Calculated properties

orthorhombic TmAsS (space group Pnma) | r²SCAN | volumetric mass density 7.68 g cm⁻³ | energy above the lowest-energy combination of other phases -39 meV/atom | electronic DOS g(EF) 0.01 per eV per atom
Pd(111) (T = 0 °C) | RPBE harmonic vibrations | atop M–CO stretch frequency 446 cm^-1 | ν(C–O) of atop CO 2055 cm^-1
LuTaO4 (space group I41/a) | r²SCAN | volumetric mass density 9.74 g cm⁻³ | energy above the lowest-energy combination of other phases 15 meV/atom | cohesive energy 7.41 eV/atom [measured: LuTaO4 (phase not stated): density = 9.75 g/cm³]
Si: silicon with 3 Au added and 1 Si removed, in charge state −1, structure 9d04c4 | r²SCAN | energy relative to the starting structure -0.53 eV
tetragonal Ti2MoPb2 (space group P4/mmm) | r²SCAN | average volume per atom 21.4 Å³ per atom
LiPbBr3 (space group R3c) | G0W0 with the Bethe-Salpeter equation (from r2SCAN) (remark: estimated for the indirect exciton, with the direct one at 4.64 eV) | calculated G0W0+BSE optical gap 4.53 eV
orthorhombic Mo3Ge4Si2 (space group Pnma), compare: mixture | PBEsol against the same mixture | E(compound) − E(competing-phase mixture) in PBEsol 0.0 meV/atom
TlBO3 (space group R-3c) | r2SCAN+rVV10 | total magnetic moment per atom 0.00 μB/atom
tetragonal TiP2 (space group I4/mcm) | PBEsol | average volume per atom 14.6 Å³ per atom
orthorhombic ZrVP (space group Pnma), (101) facet | r²SCAN | WF 3.48 eV
orthorhombic Mn3Fe6Ga3Ge2 (space group Cmcm) | r²SCAN | average volume per atom 13.6 Å³ per atom
cubic Hf2ReOs (space group Fm-3m), (311) facet, same facet, different termination | r²SCAN | specific surface energy 2.77 J/m²
cubic Ba2YNbO6 (space group Fm-3m) | HSE06 | calculated Eg^dir 4.50 eV [measured: band gap = 3.8 eV (powder, diffuse reflectance)]
+1% strained F-Si(NH)-O-Si-CH3 dimer | PBE | E_strain + E_steric 0.72 eV per dimer
H3C–Si–Si–CH3 surface dimer under −0.5% strain | VASP (PBE, half hole) | Si 2p core-level shift of the right atom 0.37 eV
cubic AuBe (space group Pm-3m) | r²SCAN | E_f -0.10 eV/atom
HO–Si(O)(O)–O–Si–Br dimers at +1% strain | Quantum ESPRESSO (PBE, equivalent core) | Si 2p core-level shift of the right atom 1.57 eV
tetragonal KRh2Sb2 (space group I4/mmm), (001) facet | r2SCAN+rVV10 | specific surface energy 0.42 J/m²
tetragonal SrNi2B2 (space group I4/mmm) | r²SCAN | average volume per atom 13.8 Å³ per atom
orthorhombic Sc2Mo3O12 | r²SCAN | E_f -2.67 eV/atom
crystal of BAs with beryllium doping of 10^18.78 per cm³, thermally annealed at 700 °C following 900 °C growth at anion share 0.5 under hydrogen at 10^−1 bar | HSE (25% exact exchange, 33% in cubic BN) defect energies in mass action | log10 of the hole concentration in cm⁻³ 18.78 | log₁₀ of the solubility C_sol in cm⁻³ 19.02 | thermodynamic supersaturation -0.115 eV
BaSrPdAl (space group P3m1) | r²SCAN | total magnetic moment per atom 0.13 μB/atom
rhombohedral CsICl2 (space group R-3m) | r2SCAN+rVV10 | volumetric mass density 4.00 g cm⁻³ | energy above the lowest-energy combination of other phases -52 meV/atom | cohesive energy 2.60 eV/atom [measured: density = 3.86 g/cm³]
dilute solid solution of magnesium in aluminum held at 205 °C and +0.4 GPa | PBEsol (remark: positive pressure is hydrostatic tension) | exchange activation energy 0.434 eV | solute relaxation volume 4.80 Å³ | attempt frequency Γ0 5.43 THz